With PET-OMat-S (machine-learned potential), we obtain for rhombohedral MoN3TaW in R3 a formation energy per atom of -0.6 eV per atom.
Calculations on Sc2CF2 in R-3m (+0.75% biaxial strain in the (0001) plane) with HSE06+D3 yield a calculated minimum direct band gap of 2.459 eV, an E_strain of 1.270 meV/atom and an average in-plane normal stress (+ tensile, − compressive) of 2.323 GPa.
With PBEsol, we obtain for rhombohedral Hg4Se3Te in R3m ((11-20) in-plane biaxial strain of -1.2%) a lowest optical-branch frequency at the BZ center (negative for an imaginary mode) of 15.99 cm-1.
Calculations on monoclinic Al3Ba2InSe4Te4 in Pm with PBEsol yield an average ε_∞ of 6.732 and a zero-frequency electronic refractive index (directional average) of 2.595.
With LDA, we obtain for monoclinic BiLaO2Se in P2_1/m a formation energy per atom of -2.1 eV per atom.
Calculations on orthorhombic O4PtSr2 in Cmmm with PBEsol yield a calculated bandgap of 0.8 eV.
Calculations on monoclinic Ba5Se4SrTe2 in C2/m with PBEsol (remark: doubtful) yield an electron band mass of 0.38 mₑ.
Experiment gives Cu2GaInS2Se2 (alloy, I-42d) a band gap of 1.56 eV (nanostructure, 295 K, optical absorption). With PBEsol, we obtain for orthorhombic Cu2GaInS2Se2 in Fmm2 (remark: doubtful: the gap is so narrow that the bands may be crossed or inverted) a calculated bandgap of 0.1 eV.